Within r2SCAN+rVV10, the magnesium palladium telluride Mg$_3$Pd$_2$Te$_7$ (P$\bar{3}$m1, #164) is found to have an atomic volume of 25.3 Å³/atom.
Within DFT (r2SCAN), KCu2H3P2O8F2 (C2/m) is found to have an atomic volume of 11.0 Å³/atom.
Within DFT (r2SCAN), the lanthanum manganese germanide LaMn$_2$Ge$_2$ (I4/mmm, #139) is found to have an atomic volume of 19.7 Å³/atom.
Within DFT-PBEsol, Be$_3$Ga$_2$Si$_6$O$_{18}$ (P6/mcc, #192) is found to have an atomic volume of 12.1 Å³/atom.
the barium manganese titanium oxide Ba$_2$MnTiO$_6$ (R3m, #160) was studied in DFT (r2SCAN), where its atomic volume equals 13.1 Å³/atom.
GdSc22AlTe12S24 (Pm) was studied in r2SCAN+rVV10, where its atomic volume equals 24.9 Å³/atom.
Cs4TeO5 (C2) was studied in DFT (r2SCAN), where its atomic volume equals 24.3 Å³/atom.
Zn2Ga2S5 (P1) was studied in HSEsol, where its atomic volume equals 20.4 Å³/atom.
Within DFT (r2SCAN), the Ti-Ta-Fe compound TiTa$_6$Fe$_6$ (R$\bar{3}$m, #166) is found to have an atomic volume of 14.6 Å³/atom.
Tb6HgSe4 (Cmcm) was studied in r2SCAN+rVV10, where its atomic volume equals 25.4 Å³/atom.
Mo$_3$Ge$_2$N$_2$ (P$\bar{6}$m2, #187) was studied in DFT (r2SCAN), where its atomic volume equals 12.7 Å³/atom.
TlScSiSeS$_3$ (P2$_1$, #4) was studied in DFT (r2SCAN), where its atomic volume equals 24.2 Å³/atom.
Within r2SCANh, Si$_2$AsH$_4$ (R$\bar{3}$, #148) is found to have an atomic volume of 34.1 Å³/atom.
Within r2SCAN+rVV10, YZnAsO (R$\bar{3}$m, #166) is found to have an atomic volume of 17.2 Å³/atom.
Ba$_3$Si$_2$O$_7$ (P2$_1$/c, #14) was studied in DFT (r2SCAN), where its atomic volume equals 17.6 Å³/atom.
Sc2Zr7N10 (Cmcm) was studied in DFT (r2SCAN), where its atomic volume equals 12.0 Å³/atom.
Within hybrid DFT (HSE06), MgSb$_2$S$_4$ (Pnma, #62) is found to have an atomic volume of 23.4 Å³/atom.
CmTi2O6 (C2/m) was studied in r2SCAN+U, where its atomic volume equals 12.5 Å³/atom.
Within DFT (r2SCAN), La$_2$(CN$_2$)$_3$ (C2/m, #12) is found to have an atomic volume of 15.0 Å³/atom.
CdTe2 (Pnnm) was studied in DFT-PBEsol, where its atomic volume equals 31.0 Å³/atom.
Pr7CoNi28Ru6 (P-6) was studied in DFT (r2SCAN), where its atomic volume equals 14.6 Å³/atom.
Within r2SCAN+U, the strontium titanium oxide Sr$_2$Ti$_6$O$_{13}$ (C2/m, #12) is found to have an atomic volume of 12.4 Å³/atom. When Sr2Ti6O13 (C2/m) is measured, the volume is 12.38 Å³/atom (diffraction).
Within DFT (r2SCAN), La3AlSe6 (Cmc21) is found to have an atomic volume of 29.6 Å³/atom.
Within r2SCAN+rVV10, Mg$_3$In$_2$AlP$_3$Se$_2$S (Pmn2$_1$, #31) is found to have an atomic volume of 24.2 Å³/atom.